{"formula": "cubic ordered Ge0.5Si2.5N4", "sg": "F-43m", "xc": "RS-DDH", "calculated direct gap Eg,dir [eV]": 5.242}
{"formula": "MgLiCuSnS4", "sg": "I-4", "case": "+3% biaxial strain in the (001) plane, other dimensions held", "xc": "r2SCAN", "calculated direct gap Eg,dir [eV]": 1.117}
{"formula": "tetragonal AuCs5Br4", "sg": "I4/mmm", "xc": "AM05", "calculated direct gap Eg,dir [eV]": 2.891}
{"formula": "cubic AlYF6", "sg": "Fm-3m", "case": "lattice fixed to that of YGaF6", "xc": "HSE06", "calculated direct gap Eg,dir [eV]": 9.301}
{"formula": "monoclinic Al3GaAs3Sb", "sg": "Cm", "case": "-1.5% biaxial strain in (100), no Poisson relaxation", "xc": "DD-RSH-CAM", "calculated direct gap Eg,dir [eV]": 1.674}
{"formula": "Al2B2P3Sb", "sg": "R3m", "xc": "PBEsol", "calculated direct gap Eg,dir [eV]": 0.745}
{"formula": "monoclinic calcium metatantalate (CaTa2O6)", "sg": "C2/m", "xc": "HSE06", "calculated direct gap Eg,dir [eV]": 5.734}
{"formula": "rhombohedral zirconium diselenide (ZrSe2)", "sg": "R-3m", "xc": "LDA", "calculated direct gap Eg,dir [eV]": 0.988, "expt.": "ZrSe2 (P-3m1): smallest direct gap 1.61 eV"}
{"formula": "tetragonal ordered MgSe0.4Te0.6", "sg": "I-4m2", "xc": "HISS", "calculated direct gap Eg,dir [eV]": 3.458, "GH [GPa]": 15.21, "E_Hill [GPa]": 40.81, "elastic modulus C11 [GPa]": 68.51, "elastic modulus C12 [GPa]": 25.06, "elastic modulus C13 [GPa]": 37.06}
{"formula": "orthorhombic InAsS3", "sg": "Cmc2_1", "xc": "DD-r²SCANH+SOC", "calculated direct gap Eg,dir [eV]": 2.163}
{"formula": "I8BrCl3", "sg": "P1", "xc": "DD-r²SCANH", "calculated direct gap Eg,dir [eV]": 2.691}
{"formula": "rhombohedral ZnHgCd2Se4", "sg": "R3m", "xc": "r2SCAN", "calculated direct gap Eg,dir [eV]": 0.508}
{"formula": "orthorhombic ordered RbBr0.75I0.25", "sg": "Cmmm", "xc": "GW (G0W0 from HSE06)", "calculated direct gap Eg,dir [eV]": 6.629}
{"formula": "monoclinic BaAuNaTeSe", "sg": "P2", "case": "-2.4% [010] uniaxial strain, lateral dimensions fixed", "xc": "M05-2X", "calculated direct gap Eg,dir [eV]": 5.410}
{"formula": "La2Y2O4TeSe", "sg": "Amm2", "case": "-2% biaxial strain in the (001) plane", "xc": "LC-ωPBE", "calculated direct gap Eg,dir [eV]": 7.649}
{"formula": "rhombohedral HfSn2SiO6", "sg": "R3", "case": "(0001) in-plane biaxial strain of -2%", "xc": "sX-LDA", "calculated direct gap Eg,dir [eV]": 3.746, "energy relative to the unstrained structure [meV per atom]": 11.43, "average in-plane stress (tensile positive) [GPa]": -6.187}
{"formula": "tetragonal SnCa2GeP4", "sg": "I-4", "xc": "HSE06", "calculated direct gap Eg,dir [eV]": 2.312, "hole eff. mass (directional harmonic avg.) [m0]": 0.406}
{"formula": "tetragonal Li2BeBr4", "sg": "I-42m", "xc": "PBEsol", "calculated direct gap Eg,dir [eV]": 5.045}
{"formula": "trigonal Ge2Si", "sg": "P3m1", "case": "(0001) in-plane biaxial strain of -2.25%", "xc": "HSE06", "calculated direct gap Eg,dir [eV]": 1.797}
{"formula": "pyrochlore Zr2Lu2O7", "sg": "Fd-3m", "xc": "PBEsol", "calculated direct gap Eg,dir [eV]": 2.259}
{"formula": "trigonal AlGa2ScN4", "sg": "P3m1", "case": "(0001) in-plane biaxial strain of -4.5%", "xc": "PBEsol", "calculated direct gap Eg,dir [eV]": 2.606}
{"formula": "hexagonal AlRbPH", "sg": "P6_3mc", "case": "(0001) in-plane biaxial strain of -3%", "xc": "HSE06", "calculated direct gap Eg,dir [eV]": 3.232, "energy relative to the unstrained structure [meV per atom]": 14.48, "average in-plane stress (tensile positive) [GPa]": -3.668}
{"formula": "trigonal ordered ZnS0.25Te0.75", "sg": "P3m1", "xc": "r²SCAN0", "calculated direct gap Eg,dir [eV]": 2.331}
{"formula": "monoclinic GaCdAuTe3", "sg": "Cm", "xc": "HSE06", "calculated direct gap Eg,dir [eV]": 0.204}